{"formula": "AuAsTeO6", "sg": "#5", "xc": "r²SCAN", "average volume per atom [Å³ per atom]": 14}
{"formula": "LiGeB6", "sg": "#64", "xc": "r2SCAN+rVV10", "magnetic moment per atom [μ_B/atom]": 0.0}
{"formula": "tetragonal yttrium pyrogermanate", "case": "neutral V_O", "xc": "r²SCAN", "total magnetic moment change ΔM upon vacancy formation [μB]": 0.00}
{"formula": "CdIn4Sb4S", "sg": "#160", "xc": "r2SCAN+rVV10", "magnetic moment per atom [μ_B/atom]": 0.0}
{"formula": "CsTa13GaBi4", "sg": "P4mm", "xc": "r²SCAN", "average volume per atom [Å³ per atom]": 24}
{"formula": "CaBiZnO2(AsO4)", "sg": "Pnma", "xc": "a hybrid's calculation of manganese's light (HSE06 ΔSCF on r2SCAN+U's structure, scaled to measurement)", "photon energy of Mn(II) emission [eV]": 1.55}
{"formula": "Tl4AgNb3O14", "sg": "#166", "xc": "r²SCAN", "theoretical density [g/cm³]": 8.14, "signed distance to the hull of all other phases (positive above) [meV atom⁻¹]": 19, "cohesion energy [eV/atom]": 4.94}
{"formula": "Pt3Te7", "sg": "#147", "xc": "r2SCAN+rVV10", "theoretical density [g/cm³]": 9.63, "signed distance to the hull of all other phases (positive above) [meV atom⁻¹]": 38, "cohesion energy [eV/atom]": 3.94, "Fermi-level density of states [per eV per atom]": 0.33}
{"formula": "HfW4Te8", "sg": "#216", "case": "neutral V_Te", "xc": "r2SCAN+rVV10", "total magnetic moment change ΔM upon vacancy formation [μB]": 0.00}
{"formula": "SrCu15ZnGa8Al7Te32(10-1) surface", "sg": "#1", "xc": "r²SCAN", "remark": "may be polar", "surface energy per unit area [J/m²]": 0.4}
{"formula": "Ag2BeSiO4", "sg": "#122", "xc": "HSE06", "theoretical electronic band gap [eV]": 3.1}
{"formula": "Sr2TiGeO6", "sg": "Fm-3m", "case": "(210) surface", "xc": "r²SCAN", "surface energy per unit area [J/m²]": 1.2}
{"formula": "MnIrP", "sg": "#62", "xc": "r²SCAN", "magnetic moment per atom [μ_B/atom]": 1.2}
{"formula": "Mg5Pt6Tl", "sg": "#123", "xc": "GGA-PBEsol", "ΔEf [eV/atom]": -0.7}
{"formula": "Ca5In2Pb13", "sg": "#83", "xc": "r²SCAN", "ΔEf [eV/atom]": -0.4}
{"formula": "K6NiPtH2S4O12Cl4", "sg": "#8", "case": "start: r²SCAN", "xc": "GW (G₀W₀@r2SCAN)", "theoretical electronic band gap [eV]": 4.0}
{"formula": "CaFe5O9", "sg": "#14", "xc": "r2SCAN+U", "compression modulus [GPa]": 178}
{"formula": "bismuth(III) oxide (Bi2O3)", "sg": "#2", "xc": "r2SCAN+D4", "average volume per atom [Å³ per atom]": 17, "experiment": "Bi2O3 (P-421c): volume 16.88 Å³/atom (diffraction)"}
{"formula": "Sc4SeS4", "sg": "#87", "xc": "r²SCAN", "magnetic moment per atom [μ_B/atom]": 0.0}
{"formula": "silver(I) tungstate (Ag2WO4)", "sg": "#14", "case": "nonmagnetic calculation", "xc": "r²SCAN", "average volume per atom [Å³ per atom]": 14}
{"formula": "Ba27O26Te", "sg": "#225", "xc": "PBE0", "average volume per atom [Å³ per atom]": 22}
{"formula": "TiCr2B4", "sg": "#71", "xc": "r²SCAN", "theoretical density [g/cm³]": 5.42, "signed distance to the hull of all other phases (positive above) [meV atom⁻¹]": 53, "cohesion energy [eV/atom]": 5.85, "Fermi-level density of states [per eV per atom]": 0.49}
{"formula": "Hf2TeS3", "sg": "C2/m", "xc": "r2SCAN+rVV10", "compression modulus [GPa]": 29}
{"formula": "Mo4PdAu3C2", "sg": "#164", "xc": "r²SCAN", "average volume per atom [Å³ per atom]": 15}